| Compound | Symmetry | Case | Functional | Result | lab value |
|---|---|---|---|---|---|
| CaIrO3 | Pnma | - | DFT (r2SCAN) | cell volume per atom 11.5 Å³ per atom | CaIrO3 (Cmcm): volume = 11.34 Å³/atom (298 K, diffraction) |
| Rh2O3(II)-type Ga2O3 | - | - | derived from HSE06, and from the study of doping limits (r²SCAN, against HSE06's band edges) | Fermi energy range ΔEF between the two doping limits 3.11 eV | - |
| BaPd2Cd2 | I4/mmm | - | DFT (PBEsol) | incompressibility 66 GPa | - |
| Cu4V6WTcO24 | P2_1/c, No. 14 | - | r²SCAN+U+rVV10 | maximum local moment m_max 1.53 μ_B; μ0M 0.00 T | - |
| V2W3O14 | P1, No. 1 | - | DD-r²SCANH with spin-orbit coupling | theoretical bandgap energy 3.24 eV | - |
| Ca3GeSe3S | I-4, No. 82 | - | r²SCAN+rVV10 | cell volume per atom 24.9 Å³ per atom | - |
| AgGaTeSe | I2_12_12_1, No. 24 | - | HSE06 with spin-orbit coupling | ΔEg (smallest vertical gap minus band gap, HSE06 with SOC) 0.00 eV; Eg(HSE06) − Eg(HSE06+SOC) 0.18 eV | - |
| Hf4ZrC4 | I4/m, No. 87 | - | DFT (r2SCAN) | heat of formation -0.98 eV per atom | - |
| minium (Pb3O4) | - | interstitial hydrogen atom | the study of a defect in DD-RSH-CAM (with r²SCAN's lattice and size correction) | DD-RSH-CAM acceptor transition level of the defect relative to the valence band maximum 2.15 eV; deepest defect level from the nearest band edge (DD-RSH-CAM) 0.74 eV; Hi donor transition level below the CBM, calculated with DD-RSH-CAM 0.74 eV; DD-RSH-CAM defect formation energy of the +1 hydrogen interstitial at the valence band edge (relative to gaseous H2) -1.84 eV | - |
| HfTe3 | P2_1/m, No. 11 | - | optB86b-vdW | theoretical bandgap energy 0.00 eV | - |
| ZrNbNi6 | Cmmm | - | DFT (PBEsol) | heat of formation -0.37 eV per atom | - |
| Hg3Au2Ir3Te6 | Cmcm, No. 63 | - | DFT (r2SCAN) | calculated density 11.09 g/cm^3; E_hull (compound itself excluded from the hull) 47 meV per atom; cohesive energy per atom 3.27 eV per atom; N(EF) 0.32 per eV per atom | - |
| HfTiO4 | I4_1/amd, No. 141 | (100) surface | DFT (r2SCAN) | ionization potential (IP) 7.40 eV | - |
| Ti12NiAl6Si17 | Amm2, No. 38 | - | DFT (PBEsol) | incompressibility 136 GPa | - |
| In2TiO5 | Pnma | (203) surface | DFT (r2SCAN) | surface energy per unit area 1.18 J/m2 | - |
| MgZn3 | P63/mmc | - | DFT (r2SCAN) | total magnetic moment per atom 0.00 μB per atom | - |
| Co2GeSe | Pmn2_1, No. 31 | (120) surface | r²SCAN+rVV10 | work function Φ 4.80 eV | - |
| PbHfS3 | Pnma, No. 62 | - | HSEsol | theoretical minimum direct energy gap 1.79 eV; calculated density 7.15 g/cm^3; E_hull (compound itself excluded from the hull) 47 meV per atom | density = 6.84 g/cm³ (orthorhombic, X-ray density) |
| MgHfN2 | I4_1/amd, No. 141 | (100) surface | r²SCAN+rVV10 | surface energy per unit area 1.62 J/m2 | - |
| La2BiInO7 | P4122 | - | G0W0@r²SCAN | theoretical direct–fundamental quasiparticle gap difference (G₀W₀, electron–hole interaction neglected) 0.00 eV | - |
| Sr2Ni2BN3 | P4/mmm, No. 123 | neutral nitrogen-site vacancy | DFT (r2SCAN) | ΔM_tot per vacancy -4.01 μ_B | - |
| NbMoN3 | Cmcm, No. 63 | (112) surface | DFT (PBEsol) | surface energy per unit area 1.24 J/m2 | - |
| CaHf31C16N16 | R3m | - | DFT (r2SCAN) | calculated density 12.81 g/cm^3; E_hull (compound itself excluded from the hull) 27 meV per atom; cohesive energy per atom 7.75 eV per atom; N(EF) 0.18 per eV per atom | - |
| Mg3CdS4 | I4/mmm | - | r²SCAN+rVV10 | total magnetic moment per atom 0.00 μB per atom | - |